Computed values

aluminum monophosphide (AlP), (110) thin film, about 8 Å thick, with N for the outermost P | HSE | calculated lowest direct bandgap: 1.387 eV
K4ZnPAs (R3m) | PW91 (remark: doubtful: it includes the strain energy of another functional's geometry) | formation energy per atom: -0.49 eV atom⁻¹
Pb1 S1 Se2 Sn2 (No. 156) | r²SCAN | unit cell dimension a: 4.229 Å | length of lattice vector c: 10.60 Å
Al1 B1 N2 (No. 26) | GW (G0W0@PBE) | calculated energy band gap: 5.53 eV
dinickel germanide (Ni₂Ge) (No. 194), (101̄0) surface plane, 13.8 Å film | PET-OMat-S (machine-learned potential) | surface energy γ: 1.60 J m⁻²
ZrSiO4 (I41/amd), (110) surface, 4.6 Å film | LDA | average nearest-neighbour interatomic distance: 1.722 Å | distance between the top and bottom atomic planes of the slab: 4.194 Å | minimum interatomic distance: 1.637 Å
titanium(II) selenide (TiSe) (No. 62), (001) surface plane, 12.5 Å film | optB86b-vdW (remark: doubtful: this method may have relaxed the cell to another structure than the given one) | DOS near EF (about ±0.2 eV): 1.214 states/eV per atom
Ca1 Cd1 Se8 Y4 (No. 216) | r²SCAN (remark: doubtful: it includes the strain energy of another functional's geometry) | formation energy per atom: -1.98 eV atom⁻¹
GeSi2C2Sn (Imm2), (100) surface, 4.7 Å film | r²SCAN | vacuum work function: 4.68 eV
Ba1 Cl1 Na1 O6 Sr1 (No. 216) | GGA-PBEsol | volume: 12.3 A^3/atom
C1 N5 Zr6 (No. 10), O_N defect (site 3 of 3), 1 in 10 | LDA | DOS near EF (about ±0.4 eV): 0.308 states/eV per atom
Al5 Ni2(110) slab (No. 12), 10.6 Å film | r²SCAN+rVV10 (remark: doubtful: it includes the strain energy of another functional's geometry) | surface energy γ: 1.68 J m⁻²
SnSi3C4 (P3m1), under -1.5% of biaxial strain in the (0001) plane (on the ordered crystal's own axes) | vdW-DF | calculated largest Eg near the Fermi energy: 1.005 eV | calculated energy gap between occupied and unoccupied states: 1.005 eV
C1 N1 Nb1 Ta1 (No. 119) | LDA (remark: doubtful: it includes the strain energy of another functional's geometry) | formation energy per atom: -1.01 eV atom⁻¹
Mo3 Se8 Ta1, nanosheet | GGA-PBEsol | vacuum work function: 5.37 eV
Cu1 Fe1 (No. 123) | GGA-PBEsol | formation energy per atom: 0.17 eV atom⁻¹; vs experiment: Cu1 Fe1 (alloy, Fm-3m): formation enthalpy = 25.99 kJ/mol (DSC heat of decomposition into Fe and Cu)
silver orthothiophosphate (Ag₃PS₄) (No. 31), (100) surface plane, 11.3 Å film | PBE0@PBE | EA: 3.16 eV
Al1 As2 Ga3 Sb2 (No. 25), Sb_Al× defect (next to 4 Sb), 32-atom cell, from the pure elements | r²SCAN (remark: doubtful) | E_f: 2.44 eV
Ge2SSe (Pmc21), sheet, 2 layers | rev-vdW-DF2 | calculated lowest direct bandgap: 1.259 eV; vs experiment: bulk Ge2SSe (alloy, Pnma): smallest direct gap = 1.38 eV (polarised absorption and photoreflectance)
hafnium zirconate (HfZrO₄) (No. 115), F_O defect (next to 2 Zr), 12.5% F | HSE06@PBE | calculated largest Eg near the Fermi energy: 4.211 eV | calculated energy gap between occupied and unoccupied states: 1.000 eV | highest spin moment of any atom: 0.236 μB
tetragonal cesium hydrogen fluoride (No. 140) | GGA-PBE | unit cell dimension a: 6.265 Å | length of lattice vector c: 7.917 Å; vs experiment: a = 6.14, c = 7.84 Å (α, 313 K)
GaAlAs2 (Cm) | GGA-PBEsol | mean interatomic distance between arsenic and its 4 nearest neighbouring atoms: 2.456 Å
vacancy-ordered double perovskite cesium hexachlorotungstate(IV), Se_Cl defect, 1 in 24 | GGA-PBE (remark: doubtful) | DOS near EF (about ±0.4 eV): 0.702 states/eV per atom
CdCl2 (R-3m), sheet, 1 layer | PET-OMat-S+D3(BJ) (machine-learned potential) | cleaving energy: 0.19 J m⁻²
Cd3 S1 Te2 (No. 8) | LDA (remark: doubtful: it includes the strain energy of another functional's geometry) | formation energy per atom: -0.41 eV atom⁻¹
Ge2 S1 Te1(010) slab (No. 8), 4.0 Å film | MS2 | ionisation energy: 5.19 eV
Sn3Ge2Si4C3 (Cm) | SCAN (remark: doubtful: it includes the strain energy of another functional's geometry) | formation energy per atom: 0.49 eV atom⁻¹
pyrophanite (MnTiO3) (R-3), neutral Mn vacancy, 40-atom cell, from the pure elements | GGA-PBE | E_f: 1.97 eV
Au1 Ga1(001) slab (No. 62), 12.9 Å film | optB88-vdW (remark: doubtful) | DOS near EF (about ±0.2 eV): 0.322 states/eV per atom
Al1 C4 Ga3 Li4 (No. 215) | GGA-PBEsol | birefringence Δn (ne − no): 0.000
Ge1 Sb1 Sc1 Se4 (No. 160) | PBE+D3(BJ) | unit cell dimension a: 3.864 Å | length of lattice vector c: 38.31 Å | mass density: 5.583 g/cm^3 | average nearest-neighbour interatomic distance: 2.672 Å | average interlayer spacing: 12.77 Å
As1 Au1 Cl1 In1 (No. 31) | GGA-PBE (remark: doubtful) | DOS near EF (about ±0.2 eV): 0.130 states/eV per atom